PBEsol run on Cd2CaAs2 (P-3m1, trigonal) finished: unit-cell edge length a = 4.370 angstrom, lattice constant c = 7.082 angstrom, crystal density = 5.879 g/cc, nearest-neighbor distance averaged over all atoms = 2.756 angstrom, shortest interatomic distance d_min = 2.690 angstrom [experiment: a = 4.391, c = 7.184 Å, density = 5.74 g/cm³ (CaAl2Si2 type, X-ray density, X-ray diffraction)]
PBEsol run on rock-salt ZrN (Fm-3m), Hf substituting for Zr, 1 in 16 finished: unit-cell edge length a = 4.549 angstrom, average distance from the dopant site to its 6 nearest neighbors = 2.240 angstrom, ΔV_atom/V_atom = -0.201 %
PBEsol run on ordered GaAs0.75P0.25 (P-43m, cubic), substitutional S on the P site (S_P), substitution level 1/4 finished: unit-cell edge length a = 5.625 angstrom, average distance from the dopant site to its 4 nearest neighbors = 2.471 angstrom, ΔV_atom/V_atom = 1.099 %
rev-vdW-DF2 run on Sn5PbO6 (P4mm, tetragonal), substitutional Bi on the Sn site (Bi_Sn) (site 2 of 5), 20% Bi-doped finished: unit-cell edge length a = 3.883 angstrom, lattice constant c = 14.29 angstrom, average distance from the dopant site to its 4 nearest neighbors = 2.279 angstrom, ΔV_atom/V_atom = -2.313 %
LDA run on praseodymium oxychloride (P4/nmm, tetragonal) finished: unit-cell edge length a = 3.917 angstrom, lattice constant c = 6.682 angstrom, crystal density = 6.231 g/cc, nearest-neighbor distance averaged over all atoms = 2.535 angstrom, shortest interatomic distance d_min = 2.292 angstrom [experiment: a = 4.051, c = 6.81 Å (PbFCl type)]
PBE run on TiTaSiGe (Pmm2), Al substituting for Ge, 12.5% Al finished: unit-cell edge length a = 2.957 angstrom, cell parameter along the b axis = 4.234 angstrom, lattice constant c = 5.140 angstrom, average distance from the dopant site to its 12 nearest neighbors = 2.836 angstrom, ΔV_atom/V_atom = -0.029 %
r2SCAN run on YScO3 (Cm, monoclinic) finished: unit-cell edge length a = 12.42 angstrom, cell parameter along the b axis = 3.300 angstrom, lattice constant c = 6.957 angstrom, crystal density = 4.454 g/cc, nearest-neighbor distance averaged over all atoms = 2.101 angstrom, lattice angle β of the conventional cell = 108.0 degrees [experiment: YScO3 (perovskite, Pnma): density = 4.931 g/cm³ (from unit-cell volume)]
PBEsol run on Pb4S3Se (P4/mmm), N substituting for S (site 1 of 2), 1 in 12 finished: unit-cell edge length a = 4.177 angstrom, lattice constant c = 11.87 angstrom, average distance from the dopant site to its 6 nearest neighbors = 2.729 angstrom, ΔV_atom/V_atom = -1.754 %
PBE+D3(BJ) run on ordered GaTe0.5Se0.5 (R3m, rhombohedral) finished: unit-cell edge length a = 3.938 angstrom, lattice constant c = 24.18 angstrom, crystal density = 5.306 g/cc, nearest-neighbor distance averaged over all atoms = 2.517 angstrom, average spacing between adjacent layers = 8.061 angstrom
PBEsol run on Zr2GeSi3 (C2) finished: unit-cell edge length a = 5.093 angstrom, lattice constant c = 5.164 angstrom, crystal density = 5.678 g/cc, nearest-neighbor distance averaged over all atoms = 2.663 angstrom, average distance d_avg from Zr to the 10 nearest atoms = 2.832 angstrom
r2SCAN run on Zr2HfN3 (Immm, orthorhombic) finished: unit-cell edge length a = 3.224 angstrom, cell parameter along the b axis = 4.558 angstrom, lattice constant c = 9.698 angstrom
PBE run on ruthenium aluminide, (110)-cut slab, film thickness ~11 Å finished: unit-cell edge length a = 3.004 angstrom, cell parameter along the b axis = 4.248 angstrom, nearest-neighbor distance averaged over all atoms = 2.589 angstrom, thickness d from the bottommost to the topmost atom = 8.460 angstrom
PBE run on ordered AlP0.5As0.5 (P-4m2, tetragonal) finished: unit-cell edge length a = 3.976 angstrom, lattice constant c = 5.621 angstrom
PBE run on ordered Sb2S1.5Te1.5, substitutional Ge on the Sb site (Ge_Sb) (next to 1 S) in a sheet, substitution level 1/8 finished: unit-cell edge length a = 4.059 angstrom, cell parameter along the b axis = 7.236 angstrom, thickness d from the bottommost to the topmost atom = 7.472 angstrom, ⟨d_NN⟩ at the dopant site = 2.362 angstrom, relative variation of the area per atom = -0.979 %
PBE run on AlGa2Sc3N6 (Cm, monoclinic), substitutional C on the N site (C_N) (site 4 of 6), substitution level 1/18 finished: unit-cell edge length a = 11.50 angstrom, cell parameter along the b axis = 3.405 angstrom, lattice constant c = 7.785 angstrom, average distance from the dopant site to its 4 nearest neighbors = 2.146 angstrom, ΔV_atom/V_atom = -1.003 %
rev-vdW-DF2 run on Mo4SeTe7 (P3m1), In substituting for Mo (site 4 of 4), 1 in 12 finished: unit-cell edge length a = 3.537 angstrom, lattice constant c = 27.90 angstrom, average distance from the dopant site to its 6 nearest neighbors = 2.957 angstrom, ΔV_atom/V_atom = 1.918 %
PBE run on Cs3TeF (Pm-3m, cubic) finished: unit-cell edge length a = 5.916 angstrom, crystal density = 4.372 g/cc, nearest-neighbor distance averaged over all atoms = 3.203 angstrom, average distance d_avg from Te to the 12 nearest atoms = 4.184 angstrom
LDA run on rhombohedral antimony, substitutional As dopant (As_Sb), 6.25% As-doped finished: unit-cell edge length a = 4.279 angstrom, lattice constant c = 10.91 angstrom, average distance from the dopant site to its 6 nearest neighbors = 3.017 angstrom, ΔV_atom/V_atom = -1.847 %
r2SCAN+rVV10 run on ordered GaSe0.5S0.5 (P-6m2, hexagonal), substitutional Bi on the S site (Bi_S), substitution level 1/8 finished: unit-cell edge length a = 3.704 angstrom, average distance from the dopant site to its 3 nearest neighbors = 2.675 angstrom
PBEsol run on IrPtGeSi (Pmc21) finished: unit-cell edge length a = 3.617 angstrom, cell parameter along the b axis = 6.083 angstrom, lattice constant c = 5.493 angstrom, crystal density = 13.41 g/cc, nearest-neighbor distance averaged over all atoms = 2.424 angstrom, shortest interatomic distance d_min = 2.392 angstrom
PBE run on ZnLi, (111)-cut slab, film thickness ~11 Å finished: unit-cell edge length a = 4.359 angstrom, nearest-neighbor distance averaged over all atoms = 2.617 angstrom, thickness d from the bottommost to the topmost atom = 9.825 angstrom
PBEsol run on Pb2Ca6NSe (Fm-3m, cubic), substitutional Cl on the Se site (Cl_Se), substitution level 1/4 finished: unit-cell edge length a = 10.22 angstrom, average distance from the dopant site to its 6 nearest neighbors = 2.756 angstrom, ΔV_atom/V_atom = -1.280 %
r2SCAN run on Ti3CN2 (P-3m1, trigonal), substitutional Sn on the Ti site (Sn_Ti) (next to 6 N), substitution level 1/12 finished: unit-cell edge length a = 3.048 angstrom, lattice constant c = 7.473 angstrom, average distance from the dopant site to its 6 nearest neighbors = 2.155 angstrom, ΔV_atom/V_atom = 2.904 %
PBE run on Mg2TeSe (P-4m2) finished: unit-cell edge length a = 4.427 angstrom, lattice constant c = 6.231 angstrom